DFT results

Task: estimate the r²SCAN result for SnZr<sub>4</sub>C<sub>2</sub>Sb (No. 187).
Answer: volume 18.1 Å³/atom

Q: What does r2SCAN+U give for MgMn<sub>2</sub>P<sub>2</sub>O<sub>8</sub> (No. 38)?
A: The volume is 11.4 Å³/atom.

Q: What does r²SCAN give for PuBiAg<sub>2</sub>Se<sub>4</sub> (No. 10)?
A: The volume is 24.9 Å³/atom.

Task: estimate the r²SCAN result for AmCs<sub>2</sub>F<sub>8</sub> (No. 139).
Answer: volume 25.1 Å³/atom

Q: What does r2SCAN+U give for KGdCu2F8 (I422)?
A: The volume is 13.9 Å³/atom.

Q: What does r2SCAN+rVV10 give for iridium disulfide (IrS<sub>2</sub>) (No. 2)?
A: The volume is 17.7 Å³/atom.
In experiments on IrS2 (Pnma), the volume is 16.54 Å³/atom (diffraction).

Q: What does r²SCAN give for Rh<sub>2</sub>NbLaSb<sub>2</sub> (No. 31)?
A: The volume is 22.7 Å³/atom.

Task: estimate the r2SCAN+rVV10 result for SnMg<sub>3</sub>Te<sub>4</sub> (No. 13).
Answer: volume 27.7 Å³/atom

Q: What does r2SCAN+rVV10 give for C<sub>4</sub>H<sub>10</sub>ClNO<sub>3</sub> (No. 4)?
A: The volume is 9.8 Å³/atom.
Measurements on it find a volume of 10.24 Å³/atom (150 K, diffraction).

Task: estimate the r²SCAN result for SnWTi<sub>2</sub> (No. 123).
Answer: volume 17.0 Å³/atom

Task: estimate the r²SCAN result for Rh<sub>4</sub>Ce<sub>3</sub>Si<sub>4</sub> (No. 71).
Answer: volume 18.7 Å³/atom

Q: What does r²SCAN give for CoPt3Sb8 (R-3)?
A: The volume is 22.2 Å³/atom.